Calculated properties

crystal; space group; system; functional; remark; result; expt.
NiCu3; I4/mmm; -; LAK; -; density of states within about 0.4 eV of the Fermi energy 0.442 states/eV per atom; -
CoScBC; Pmm2; 1:1 superlattice; HISS; -; density of states within about 0.4 eV of the Fermi energy 0.279 states/eV per atom; -
Pt3Pd3Ti2; R-3m; 1:1 superlattice; MS-B86bl; doubtful: the average over energy may be far from the value at the Fermi level itself, and can even change the other way; density of states within about 0.4 eV of the Fermi energy 0.585 states/eV per atom; -
Zn2Au; Fm-3m; -; HSE06; -; density of states within about 0.4 eV of the Fermi energy 0.314 states/eV per atom; -
PtTmSb; F-43m; -; HSE06; doubtful: the run may have ended in a false, metastable or unconverged electronic or spin state; "density of states within about 0.4 eV of the Fermi energy 1.472 states/eV per atom; spin polarization P close to the Fermi level -91.82 %; maximum site-projected spin moment 1.820 μB"; -
Ag3InSb; Pmmn; -; PBEsol; -; density of states within about 0.4 eV of the Fermi energy 0.314 states/eV per atom; -
GaNb2C; R3m; -; vdW-DF3-opt1; -; density of states within about 0.4 eV of the Fermi energy 0.370 states/eV per atom; -
CoPd3; I4/mmm; -; HISS; -; "density of states within about 0.4 eV of the Fermi energy 0.366 states/eV per atom; spin polarization P close to the Fermi level -36.66 %; maximum site-projected spin moment 2.739 μB"; CoPd3 (alloy, Fm-3m): ordered moment = 2 μB (for Co, neutron diffuse scattering)
TiCo2As2; P-3m1; -; PBEsol; doubtful: the average over energy may be far from the value at the Fermi level itself, and can even change the other way; density of states within about 0.4 eV of the Fermi energy 0.846 states/eV per atom; -
ZnMgSrBaN; Pmmm; 1:1 superlattice; r2SCAN; -; density of states within about 0.4 eV of the Fermi energy 0.634 states/eV per atom; -
NbMo3; P4/mmm; -; optB86b-vdW; -; density of states within about 0.4 eV of the Fermi energy 0.554 states/eV per atom; -
Ir3Nb; P6_3/mmc; -; r2SCAN; -; density of states within about 0.4 eV of the Fermi energy 0.388 states/eV per atom; -